First-principles data

According to DFT (PBEsol), tetragonal In₅AlN₆ (P4̄m2, #115) has a softest optical mode frequency at q = 0 (negative if unstable) of 71.23 1/cm, a mean κ_lat (T = 300 K) of 61.00 W m⁻¹ K⁻¹, a lattice thermal conductivity κ⊥ (normal to c) at 300 K of 69.81 W m⁻¹ K⁻¹ and a directionally averaged lattice thermal conductivity at 300 K without isotope scattering of 61.45 W m⁻¹ K⁻¹.

According to r2SCAN meta-GGA, monoclinic Hg₄Mg₂SeTe₅ (Cm, #8) has a volumetric mass density of 6.438 g/cm³, an average nearest-neighbor distance of 2.767 Å, a length of lattice vector a of 15.11 Å, a cell parameter along the b axis of 4.583 Å, a c lattice constant of 12.88 Å and a β (conventional cell) of 115.0 °.

At the PET-OMat-S+D3(BJ) (machine-learned potential) level, monoclinic Bi₄SOSe₂Cl₄ (Cm, #8) (+3% uniaxial strain along [001]) (remark: doubtful: it relaxed to a cell whose proportions differ from the given one's by over 8%) shows a softest optical mode frequency at q = 0 (negative if unstable) of 11.75 1/cm.

According to DFT (PBEsol), rhombohedral RbRhS₂ (R3m, #160) has an effective mass of electrons of 0.42 m_e.

At the r2SCAN+D4 level, orthorhombic SrO₂ (strontium peroxide) (Cmcm, #63) shows a cell volume per atom of 17.2 Å^3/atom. When SrO2 (I4/mmm) is measured, the volume is 13.76 Å³/atom (diffraction).

At the r2SCAN meta-GGA level, InNiSn (F-43m) shows an electron-phonon resistivity at 300 K of 6.2 μΩ cm.

According to r2SCAN meta-GGA, titania-II (+2.4% uniaxial strain along [010]) has a longest Ti bond length in the first coordination shell of 2.127 Å and an average transverse strain of -0.693 %.

At the HSE06 hybrid DFT level, LiAgIn2Se4 (I-4) shows an E_f of -0.78 eV atom⁻¹.

According to DFT (PBEsol), monoclinic NiPtCu₂ (C2/m, #12) has a cell volume per atom of 12.3 Å^3/atom.

According to vdW-DF3-opt1, Pb2InO3F (P4/nmm) has a hole effective mass mh* harmonically averaged over directions of 0.804 m_e.

According to DFT (PBEsol), α-vanadium(V) oxide (Pmmn, #59) (+2.25% shear strain between [010] and [100]) (remark: without LO-TO splitting) has a highest-frequency Γ mode without LO–TO splitting of 1032 1/cm. In experiments on unstrained V2O5 (Pmmn), the highest zone-centre phonon is 992 cm⁻¹ (Raman spectroscopy).

At the r2SCAN meta-GGA level, AgPbCl3 (Pm) shows an E_f of -1.04 eV atom⁻¹.

At the HSE06 hybrid DFT level, orthorhombic ordered YHf₀.₅Ti₁.₅Ir₂ (C222, #21) (+1.6% uniaxial strain along [100]) shows a theoretical energy band gap of 0.00 eV.

At the HSE06 hybrid DFT level, Cu4SiP (R-3m) shows an E_f of 0.02 eV atom⁻¹.

At the r2SCAN meta-GGA level, HgZnSSe (R3m) (-1% biaxial strain in the (0001) plane) (remark: doubtful: the gap is so narrow that the bands may be crossed or inverted) shows a theoretical energy band gap of 0.10 eV.

At the r2SCAN meta-GGA level, cubic ordered Sc₃Si₀.₅Ge₀.₅C (Fm3̄m, #225) shows an E_f of -0.86 eV atom⁻¹.